Calculated properties

| compound | symmetry | lab value | functional | remark | formation energy [eV per atom] |
|---|---|---|---|---|---|
| ordered Hg0.75Zn0.25Se0.75Te0.25 | Pm | - | PBEsol | - | -0.27 |
| Nb2SnTe6 | C2/m | - | TM | doubtful: it includes the strain energy of another functional's geometry | -0.32 |
| ScSb | Pm-3m | ScSb (Fm-3m): formation enthalpy -224 kJ/mol (298 K, direct synthesis calorimetry) | PET-OMat-S (machine-learned potential) | - | -0.59 |
| CoIrNiAl | Pmmm | - | MS-B86bl | - | -0.40 |
| TaFe3 | Fm-3m | - | HSE06 | doubtful | 0.08 |
| MnPt4Zn3 | Pmmm | - | BEEF-vdW | doubtful: it includes the strain energy of another functional's geometry | -0.51 |
| Ca2YFe3O8 | P4/mmm | - | GAM | doubtful: it includes the strain energy of another functional's geometry | -1.79 |
| Mg5FeNi2O8 | P4/mmm | - | OFR2 | not the ground state; doubtful: it includes the strain energy of another functional's geometry | -2.06 |
| Ni5Cu3 | Cmmm | - | LDA | doubtful: it includes the strain energy of another functional's geometry | 0.05 |
| Ta3PdAu2 | P4/mmm | - | optB88-vdW | doubtful: it includes the strain energy of another functional's geometry | -0.09 |
| Zr2FeRh | Fm-3m | - | r2SCAN | - | -0.46 |
| Zr2ScN | P63/mmc | - | PBEsol | - | -0.97 |